| Formula | Symmetry | Case | Functional | Remark | Result | observed |
|---|---|---|---|---|---|---|
| rhombohedral CuGaS₂ | No. 166 | - | DFT (PBEsol) | - | calculated bandgap 0.48 eV | CuGaS2 (I-42d): band gap = 2.49 eV |
| orthorhombic GaInS₃ | No. 36 | +0.5% uniaxial strain parallel to [001] | HSE06+D3(BJ) | - | calculated minimum direct band gap 2.914 eV | unstrained GaInS3 (P61): band gap = 2.73 eV (imaging spectroscopic ellipsometry) |
| monoclinic CdCu₂SiS₃Te | No. 8 | - | PET-MAD-S 1.6 (machine-learned potential) | - | G_Hill 25.02 GPa; modulus of elasticity (Hill average) 66.82 GPa; Poisson's ratio (Voigt–Reuss–Hill average) 0.336; polycrystalline longitudinal sound velocity 4.569 km s⁻¹; transverse sound velocity vt of the polycrystalline aggregate 2.273 km s⁻¹; Debye temperature (elastic) 275.0 K | - |
| tetragonal Cu₃SbTe₄ | No. 121 | +2% (001) biaxial strain | PET-OMat-S (machine-learned potential) | - | atomic volume 28.8 Å³ per atom | - |
| orthorhombic InMgH₅ | No. 71 | - | hybrid DFT (HSE06) | - | calculated minimum direct band gap 3.908 eV; median optical excitation energy 6.837 eV | - |
| hexagonal Al₄MgSr | No. 191 | - | DFT (PBEsol) | without LO-TO splitting | highest-frequency Γ mode without LO–TO splitting 323 cm^-1 | - |
| monoclinic SnCdAg₂Se₂Te₂ | No. 5 | - | DFT (r2SCAN) | - | mean distance d_avg of the 4 nearest atoms from the Cd site 2.775 Å | - |
| rhombohedral SnTiHfS₆ | No. 148 | R3̄ ordered phase, 100% dissimilar pairs | HSE06+D3 | - | calculated bandgap 1.34 eV | - |
| CdIrNiGa | F-43m | - | PET-OMat-S (machine-learned potential) | - | lowest ω_opt(Γ) (< 0 if imaginary) 112.6 cm^-1 | - |
| monoclinic C₂H₆Mg | No. 14 | - | rVV10 | doubtful | mh* (harmonic average over directions) 2.044 m_0 | - |
| tetragonal CdPbSe₂ | No. 122 | - | DFT (PBEsol) | without LO-TO splitting | highest-frequency Γ mode without LO–TO splitting 171 cm^-1 | - |
| FeBi2F8 | C2/m | +1% biaxial strain in the (001) plane | DFT (PBEsol) | - | magnetization M 0.36 μB/atom | - |